First-principles data

FeCoB2 (Imm2)
functional: HISS
remark: doubtful: a missing or small moment may come from starting with too little spin, or none
electronic density of states near the Fermi level (within about 0.2 eV): 0.131 states/eV per atom

Ti2RuSi2 (Immm), (001)-plane biaxial strain: +1.6%
functional: HSE
electronic density of states near the Fermi level (within about 0.2 eV): 0.536 states/eV per atom
energy relative to the unstrained structure: 11.26 meV per atom
mean biaxial stress (tension positive): 7.283 GPa

SrGaSb (P3m1)
functional: optB86b-vdW
calculated Eg^dir: 0.712 eV

Ba3SrTa2O9 (P-3m1), (10-10)-plane biaxial strain: +2.4%
functional: HSE
average volume per atom: 16.1 A^3/atom
experimental value: unstrained Ba3SrTa2O9 (P63/mmc): volume = 16.34 Å³/atom (diffraction)

YIrH6 (R-3m)
functional: PET-OMat-S (machine-learned potential)
modulus of rigidity (Hill average): 36.48 GPa
Hill Young's modulus EH: 93.96 GPa
C11: 137.6 GPa
C12: 38.35 GPa
C13: 42.54 GPa
C33: 142.9 GPa

Ca2LaRuO6 (P-1)
functional: SevenNet-l3i5+D3(BJ) (machine-learned potential)
remark: not the ground state; doubtful
average volume per atom: 13.9 A^3/atom

ZrPt2S4Se2 (Cm)
functional: DFT-LDA
remark: doubtful: it includes the strain energy of another functional's geometry
E_form: -0.81 eV/atom

Ti3Ru (Immm), (001)-plane biaxial strain: +2%
functional: r²SCAN
softest optical mode frequency at q = 0 (negative if unstable): 168.3 cm^-1